Calculated properties

At the r2SCAN meta-GGA level, the (010) face of CoNiSi2 in Pmc2_1, orthorhombic (film 17.2 angstroms in thickness) shows a work function of 4.17 eV. According to DFT (PBEsol), the (100) face of LiInO2 in I4_1/amd, tetragonal (film 8.7 angstroms in thickness) has a calculated band gap of 1.93 eV. In the lab, LiInO2 (I41/amd) shows an optical gap of 4.0 eV (from a Tauc plot, at an unstated temperature, by diffuse reflectance, on a powder). According to r2SCAN meta-GGA, the (001) face of low cristobalite (SiO2) (film 5.2 angstroms in thickness) has an electron affinity χ of 3.92 eV. In the lab, SiO2 (amorphous) shows an electron affinity of 0.9 eV (298 K). According to DFT (PBEsol), the (0001) face of Ru (film 10.6 angstroms in thickness) has an electronic DOS in a window of about ±0.2 eV centered on the Fermi energy of 1.137 states/eV per atom. According to PBE+D3(BJ), TaSnS2Se2 in Pm, monoclinic has a calculated band gap of 0.00 eV. At the PET-OMAD-S (machine-learned potential) level, the (110) face of Ag2Cu2Al in I4mm, tetragonal (film 6.3 angstroms in thickness) shows an E_surf of 1.20 J/m2. At the DFT (PBE) level, the (11-20) face of MnZnSe2 in P3m1, trigonal (film 8.1 angstroms in thickness) shows an electron affinity χ of 4.46 eV. At the DFT (PBEsol) level, CaF2 in Fm-3m, cubic shows a V/N of 13.3 Å^3/atom. Measurements on it find a volume of 13.59 Å³/atom (298 K, diffraction).